Within MACE-MPA-0 (machine-learned potential), cubic calcium difluoride (-0.5% uniaxial strain parallel to [111]) is found to have a cell volume per atom of 14.1 Å3/atom. Experimentally, unstrained CaF2 (Fm-3m) has a volume of 13.59 Å³/atom (diffraction).
Within DFT (PBEsol), Bi2Te3 (R-3m) is found to have a cell volume per atom of 32.3 Å3/atom. Measurements on Bi2Te3 (R-3m) find a volume of 33.87 Å³/atom (diffraction).
Within OFR2, Heusler AlCo2Zr is found to have a cell volume per atom of 13.5 Å3/atom.
beryllium monoxide (P4_2/mnm) (-1% uniaxial strain parallel to [100]) was studied in MACE-MPA-0 (machine-learned potential), where its cell volume per atom equals 7.2 Å3/atom. As measured, unstrained BeO (P42/mnm) has a volume of 6.97 Å³/atom (diffraction).
Within DFT (PBEsol), SnGe3S4 (Pmmm) is found to have a cell volume per atom of 20.2 Å3/atom.
Within DFT (PBEsol), NbTaMo2As6 (Cm) (pressure: 6 GPa) is found to have a cell volume per atom of 16.9 Å3/atom.
Within vdW-DF2, Co2Pt (Fd-3m) (parallel spins) is found to have a cell volume per atom of 13.7 Å3/atom.
BeMgSi2P4 (I-4) was studied in MS0, where its cell volume per atom equals 18.7 Å3/atom.